DFT results

Task: estimate the rSCAN result for Al4 Mo1 Pt2 Ru2 [No. 156].
Answer: theoretical bandgap energy 0.00 eV

Q: What does PBEsol give for In2GaAl3P6 [P-4m2] (-2% biaxial strain in the (110) plane)?
A: The theoretical bandgap energy is 1.29 eV.

In experiments on In2O3 (R-3c), the optical gap is 3.08 eV (rhombohedral (corundum-type), from the matched diffraction card and hexagonal indexing, powder, UV-visible absorption).
Q: What does PBEsol give for rh-In<sub>2</sub>O<sub>3</sub>?
A: The theoretical bandgap energy is 1.09 eV.

Task: estimate the optB88-vdW result for W2O5 [Cmmm] (+1% biaxial strain in the (001) plane, other dimensions held).
Answer: theoretical bandgap energy 0.00 eV

Q: What does r2SCAN give for Co2 Pd1 Pt1 [No. 11]?
A: The theoretical bandgap energy is 0.00 eV.

Task: estimate the HSEsol result for Ge1 O1 [No. 129] (1.5 GPa).
Answer: theoretical bandgap energy 1.26 eV

Task: estimate the HSE06@PBE result for Al1 Bi2 Ga1 O6 [No. 148] (15 GPa).
Answer: theoretical bandgap energy 3.68 eV

Q: What does GW (G0W0 from PBE) give for ordered Ge<sub>0.25</sub>Si<sub>0.75</sub> [No. 156] ((0001) plane strained biaxially by -3%)?
A: The theoretical bandgap energy is 0.74 eV.

Task: estimate the PBEsol result for Co2 Fe3 Pd1 [No. 164].
Answer: theoretical bandgap energy 0.00 eV

Q: What does HSE03 give for Ag2CdGeSe4 [I-42m]?
A: The theoretical bandgap energy is 0.55 eV.

Q: What does HSE06@PBE give for GeSi5N8 [R-3m]?
A: The theoretical bandgap energy is 3.75 eV.

Q: What does PBE+D3(BJ) give for Al1 B1 P2 [No. 156] (remark: doubtful)?
A: The theoretical bandgap energy is 0.00 eV.

Q: What does PBE give for In5P4As [R3m] (+1.5% biaxial strain in the (0001) plane) (remark: doubtful: the gap is so narrow that the bands may be crossed or inverted)?
A: The theoretical bandgap energy is 0.07 eV.

Task: estimate the PBE result for Hf1 Si4 Ta1 Zr2 [No. 25].
Answer: theoretical bandgap energy 0.00 eV

Task: estimate the PBE result for Ga5BAs6 [P3m1] (-3% biaxial strain in the (10-10) plane).
Answer: theoretical bandgap energy 0.00 eV

Task: estimate the HSE06@PBE result for ordered Mg<sub>0.75</sub>Zn<sub>0.25</sub>O [No. 65] (+1% [100] uniaxial strain).
Answer: theoretical bandgap energy 4.94 eV